[DFT (PBE)] (010) Cd3HgZnTe5 surface in Cm, film thickness 4.5 Å: CBM depth below vacuum = 3.10 eV
[r²SCAN+D3(BJ)] Sn5ZnO6 in Pm, two-dimensional structure, 1-layer slab (remark: doubtful): CBM depth below vacuum = 2.43 eV
[rev-vdW-DF2] boron nitride in Fmm2, two-dimensional structure, 5-layer slab: CBM depth below vacuum = 1.76 eV [experiment: BN (cubic, F-43m): electron affinity = -0.3 eV]
[DFT-LDA] (001) lithium hexafluorotitanate surface in P42/mnm, film thickness 8.9 Å: CBM depth below vacuum = 3.66 eV
[DFT (PBEsol)] (001) wolframite-type scandium tantalate surface in P2/c, film thickness 5.1 Å: CBM depth below vacuum = 3.95 eV
[PBE+D3(BJ)] tungsten disulfide in P63/mmc, two-dimensional structure, 1-layer slab: CBM depth below vacuum = 3.73 eV [experiment: WS2 (R3m): electron affinity = 3.62 eV (film, 1 layer, inverse photoemission with UPS)]
[HSE06 hybrid DFT] (11-20) Al3P2As surface in P3m1, film thickness 9.8 Å: CBM depth below vacuum = 4.50 eV
[WC] (110) CsKSe surface in F-43m, film thickness 14.2 Å: CBM depth below vacuum = 1.54 eV
[DFT-LDA] (100) zinc metasilicate surface in C2/m, film thickness 5.9 Å: CBM depth below vacuum = 4.11 eV
[DFT (PBEsol)] (010) Sc2InY2N5 surface in Immm, film thickness 4.7 Å: CBM depth below vacuum = 2.60 eV
[DFT (PBE)] (11-20) ordered Ga0.5Al0.5Sb surface in P3m1, film thickness 6.5 Å: CBM depth below vacuum = 4.56 eV
[DFT-LDA] AlSe in C2/m, sheet, 1 layer: CBM depth below vacuum = 3.81 eV
[PBE+D3(BJ)] CaHBr in P4/nmm, sheet, 1 layer: CBM depth below vacuum = 2.62 eV
[LAK] (100) MgBi2O6 surface in P42/mnm, film thickness 4.9 Å: CBM depth below vacuum = 7.04 eV
[DFT (PBE)] Ge2Si3 in C2/m, (100) surface, 17.1 Å film, hydrogen-capped: CBM depth below vacuum = 3.73 eV
[DFT-LDA] (11-20) AlBN2 surface in P3m1, film thickness 5.7 Å: CBM depth below vacuum = 2.89 eV
[HSE03] GeSe, sheet, under -1% of biaxial strain in its plane (remark: doubtful): CBM depth below vacuum = 3.12 eV
[r2SCAN meta-GGA] (110) chalcopyrite copper gallium diselenide surface in I-42d, film thickness 3.9 Å: CBM depth below vacuum = 3.48 eV [experiment: CuGaSe2 (I-42d): electron affinity = 4 eV]
[DFT (PBEsol)] (100) lanthanum copper oxyselenide surface in P4/nmm, film thickness 8.0 Å: CBM depth below vacuum = 2.27 eV
[DFT (PBE)] (11-20) Ga3PAsSb surface in P3m1, film thickness 6.2 Å: CBM depth below vacuum = 4.64 eV
[DFT-LDA] 2H-tungsten ditelluride, two-dimensional structure, 1-layer slab: CBM depth below vacuum = 3.79 eV
[DFT (PBEsol)] YScIn2N4 in R-3m, (11-20) surface, 6.7 Å film: CBM depth below vacuum = 3.79 eV
[r2SCAN meta-GGA] (11-20) InGaAsBi surface in R3m, film thickness 11.0 Å: CBM depth below vacuum = 4.01 eV
[RPBE] (101) tetragonal platinum(II) sulfide surface, film thickness 9.2 Å: CBM depth below vacuum = 4.98 eV